{"compound": "KB2SbO6", "space_group": "R-3", "method": "LDA", "m_e* [m_0]": 0.83}
{"compound": "Sr2ZrPbO6 (strontium zirconium lead oxide)", "space_group": "P21/c", "method": "SevenNet-0 (machine-learned potential)", "lowest zone-center optical phonon frequency (negative if imaginary) [cm⁻¹]": 73.60}
{"compound": "NiAgCu6 intermetallic", "space_group": "Pmm2", "system": "+1% biaxial strain in the (010) plane", "method": "r²SCAN", "distance from Ni to its farthest first-shell neighbor [Å]": 2.639, "(010) out-of-plane strain [%]": -0.717}
{"compound": "Cd5ZnS3Te3", "space_group": "Cm", "method": "MACE-MPA-0 (machine-learned potential)", "B_0 [GPa]": 41}
{"compound": "ZrSnPt3Se10 (zirconium tin platinum selenide)", "space_group": "P3m1", "system": "-0.8% biaxial strain in the (0001) plane", "method": "r2SCAN+D3(BJ)", "density of states within about 0.4 eV of the Fermi energy [states/eV per atom]": 0.116, "elastic strain energy [meV atom⁻¹]": 1.494, "mean in-plane stress (negative in compression) [GPa]": -1.325}
{"compound": "In3Al2N2As3", "space_group": "Imm2", "method": "PET-MAD-S 1.6+D3(BJ) (machine-learned potential)", "cell volume per atom [Å³/atom]": 20.0}
{"compound": "CdHgZn4Te6 (cadmium mercury zinc telluride)", "space_group": "P3m1", "method": "r²SCAN", "E_f [eV/atom]": -0.48}
{"compound": "KCdCrBr6", "space_group": "P312", "system": "-1% biaxial strain in the (0001) plane", "method": "LDA", "highest spin moment of any atom [μB]": 2.739}
{"compound": "C34H44", "space_group": "P-1", "system": "at 1.5 GPa", "method": "vdW-DF2", "theoretical electronic band gap [eV]": 1.47}
{"compound": "Heusler FeCo2Ga", "method": "SCAN", "density of states within about 0.2 eV of the Fermi energy [states/eV per atom]": 0.366, "average band velocity magnitude at E_F [10⁵ m/s]": 5.104, "spin polarization around the Fermi energy [%]": 6.33, "highest spin moment of any atom [μB]": 2.896}
{"compound": "Al5B2P2As5", "space_group": "R3m", "system": "+3% biaxial strain in the (0001) plane, other dimensions held", "method": "HSE", "theoretical E_g (direct) [eV]": 0.971}
{"compound": "Ti2ZrO6 (titanium zirconium oxide)", "space_group": "P-3m1", "method": "MACE-MPA-0 (machine-learned potential)", "E_f [eV/atom]": -3.09}
{"compound": "ordered Ta0.25Nb0.75Ni2", "space_group": "P3m1", "system": "+1% biaxial strain in the (10-10) plane, other dimensions held", "method": "PET-OMAD-S (machine-learned potential)", "elastic strain energy [meV atom⁻¹]": 3.534, "mean in-plane stress (negative in compression) [GPa]": 4.422}
{"compound": "Ti8Ir3Ag intermetallic", "space_group": "P4/mmm", "method": "GGA-PBEsol", "E_f [eV/atom]": -0.56}
{"compound": "ordered Ga2.5Al0.5BN4", "space_group": "P3m1", "system": "at 3 GPa", "method": "r2SCANh", "theoretical E_g (direct) [eV]": 3.805}
{"compound": "HfIrNi intermetallic", "space_group": "Cmcm", "method": "OFR2", "density of states within about 0.2 eV of the Fermi energy [states/eV per atom]": 0.695}
{"compound": "Au3AgIn3Sb2", "space_group": "I-4m2", "system": "-2% biaxial strain in the (110) plane", "method": "HSE", "cell volume per atom [Å³/atom]": 23.8}
{"compound": "C7H4Br2O", "space_group": "P21/m", "system": "-1.5% biaxial strain in the (010) plane", "method": "r²SCAN", "theoretical electronic band gap [eV]": 2.13}
{"compound": "SnGa4S7 (tin gallium sulfide)", "space_group": "Pc", "system": "+1% biaxial strain in the (001) plane", "observed": "unstrained SnGa4S7 (Pc): volume 22.91 Å³/atom (293 K, diffraction)", "method": "r²SCAN", "cell volume per atom [Å³/atom]": 23.8}
{"compound": "Nb3Mo2Ru5 intermetallic", "space_group": "P4/mmm", "method": "HSE", "theoretical electronic band gap [eV]": 0.00}
{"compound": "CdPbSSe", "space_group": "R3m", "method": "GGA-PBEsol", "remark": "doubtful", "direction-averaged optical dielectric constant": 14.58, "directionally averaged long-wavelength refractive index": 3.819}
{"compound": "Rh8Ni intermetallic", "space_group": "I4/mmm", "method": "SevenNet-l3i5 (machine-learned potential)", "arithmetic mean of the Voigt and Reuss shear moduli [GPa]": 100.7, "E_VRH [GPa]": 269.3, "second-order elastic constant C11 [GPa]": 444.1, "second-order elastic constant C12 [GPa]": 144.8, "second-order elastic constant C13 [GPa]": 236.5, "second-order elastic constant C33 [GPa]": 354.7}
{"compound": "NaSnCl3 (sodium tin chloride)", "space_group": "Pm", "method": "HSE", "avg. NN distance at the Na site (4 neighbors) [Å]": 2.749}
{"compound": "InB2Al4N7", "space_group": "R3m", "method": "r²SCAN", "cell volume per atom [Å³/atom]": 9.8}